When NiCr3P6Te2O24 [P1] is calculated with r2SCAN+U, the volume is 12.5 Å^3/atom.
We ran DFT (r2SCAN) on tetragonal La5AuSi2 [I4/mcm] and found that its volume is 29.0 Å^3/atom.
We ran DFT (r2SCAN) on Li2AgRuCl8 [P2/m] and found that its volume is 22.0 Å^3/atom.
When LaFe9Si4 [I4/mcm] is calculated with DFT (r2SCAN), the volume is 13.5 Å^3/atom.
We ran DFT (r2SCAN) on trigonal RbMnNpO6 [P312] and found that its volume is 16.7 Å^3/atom.
We ran r2SCAN+rVV10 on C4H6O3 [P21/c] and found that its volume is 8.3 Å^3/atom. When it is measured, the volume is 8.87 Å³/atom (200 K, diffraction).
When monoclinic La3PdC [C2/m] is calculated with DFT (r2SCAN), the volume is 26.6 Å^3/atom.
We ran DFT (r2SCAN) on LaMg2MnH8 [P-3m1] and found that its volume is 9.2 Å^3/atom.
We ran r2SCAN+U+rVV10 on monoclinic CsLiFe2Cl8 [C2/m] and found that its volume is 28.2 Å^3/atom.
When orthorhombic Ag2GaSbS4 [Pmn21] is calculated with DFT (r2SCAN), the volume is 23.2 Å^3/atom.
When hexagonal Ti5Ge3N [P63/mcm] is calculated with DFT (r2SCAN), the volume is 14.2 Å^3/atom.
When tetragonal Sc4Ni3Ga16 [P4/mmm] is calculated with DFT (r2SCAN), the volume is 16.0 Å^3/atom.
We ran DFT (r2SCAN) on eta-Mo3Fe3N and found that its volume is 12.4 Å^3/atom.
When tetragonal Sr2Cu3O4I2 [I4/mmm] is calculated with DFT (r2SCAN), the volume is 20.1 Å^3/atom.
We ran DFT (r2SCAN) on tetragonal VSiSb [P4/nmm] and found that its volume is 16.3 Å^3/atom.
We ran r2SCAN+U on monoclinic RbLiCu2(SO4)2(OH)·H2O [Cm] and found that its volume is 11.8 Å^3/atom.
We ran r2SCAN+rVV10 on orthorhombic LiBaAuSe2 [Cmme] and found that its volume is 24.8 Å^3/atom.
When monoclinic CaY3Co [C2/m] is calculated with DFT (r2SCAN), the volume is 30.4 Å^3/atom.
When IrO(Se2O5)(SeO3) [Cc] is calculated with r2SCAN+rVV10, the volume is 13.7 Å^3/atom.
We ran r2SCAN+rVV10 on monoclinic Tl3Sc2PuSe6 [C2/m] and found that its volume is 27.0 Å^3/atom.
When orthorhombic RbYF4 [Cmcm] is calculated with DFT (r2SCAN), the volume is 20.3 Å^3/atom.
We ran DFT (r2SCAN) on orthorhombic TiRuSn [Pnma] and found that its volume is 16.7 Å^3/atom.
We ran DFT (r2SCAN) on orthorhombic InSn2S3 [Immm] and found that its volume is 23.9 Å^3/atom.
When triclinic W2NI8 [P-1] is calculated with r2SCAN+U+rVV10, the volume is 34.3 Å^3/atom.